GaPtCa in P6$_3$/mmc, no. 194; DFT (PBEsol); (ρλ)_c 13.44 10⁻¹⁶ Ω m²
TiZrW2N4 in Amm2, on the lattice of TiNbW2N4; r2SCAN meta-GGA; mean density of states in a window of roughly ±0.2 eV centred on E$_F$ 0.140 states/eV per atom
LiGeNO in Pmmn, no. 59; r2SCAN meta-GGA; lowest zone-centre optic mode frequency (negative when imaginary) 191.0 1/cm
trigonal BaSi2 in P-3m1, +1.5% biaxial strain in the (0001) plane; PET-OMAD-S (machine-learned potential); volume 24.9 Å³/atom [observed: unstrained BaSi2 (P-3m1): volume 25.20 Å³/atom (diffraction)]
Zr$_2$HfCa$_3$N$_6$ in C2/m, no. 12; DFT (PBEsol); volume 12.9 Å³/atom
InScC in R$\bar{3}$m, no. 166; r2SCAN meta-GGA (remark: doubtful: the cells may differ in a second way, such as a distortion that only some of them made, so their differences needn't come from the stated change); crystallographic density D$_x$ 5.601 g cm⁻³; ⟨d$_{NN}$⟩ 2.319 Å; a 3.581 Å; length of lattice vector c 27.52 Å; mean distance between the carbon site and the 4 closest atoms 2.291 Å
YSbO3 in R3m; r2SCAN meta-GGA (remark: doubtful); hole effective mass (harmonic mean over directions) 1.977 mₑ
InSr$_2$BaO in P4/mmm, no. 123; r2SCAN meta-GGA; volume 29.9 Å³/atom
Mg2YAs2 in P-3m1; DFT (PBEsol); mean density of states in a window of roughly ±0.2 eV centred on E$_F$ 0.337 states/eV per atom; arithmetic mean of the Voigt and Reuss shear moduli 38.82 GPa; Hill Young's modulus E$_H$ 98.09 GPa; C$_{11}$ 112.3 GPa; C$_{12}$ 49.39 GPa; C$_{13}$ 47.21 GPa
MgRaSbH in P3m1, no. 156; DFT (PBEsol); electron effective mass m* 0.25 mₑ
Ga$_3$ZrHf$_2$ in Cmmm, no. 65, biaxial ε$_∥$ = +0.75%, (001) plane; HSE06 hybrid DFT; calculated E$_g$ 0.00 eV
CoCu2Sn2 in P3m1, at 16 GPa; DFT-LDA; volume 14.2 Å³/atom
BeC$_2$ in P4$_2$/mnm, no. 136; r2SCAN+rVV10; maximum zone-centre vibrational frequency of the computational cell 2002 1/cm
alpha-ThSi2-type LaGe2 in I41/amd; r2SCAN meta-GGA; volume 24.1 Å³/atom
Sc3Ga in I4/mmm; r2SCAN meta-GGA (remark: doubtful); ω$_p$ (basal plane) 2.183 eV
InGeSb in P2$_1$3, no. 198, using the AuGeSb cell parameters; HISS; calculated E$_g$ 0.00 eV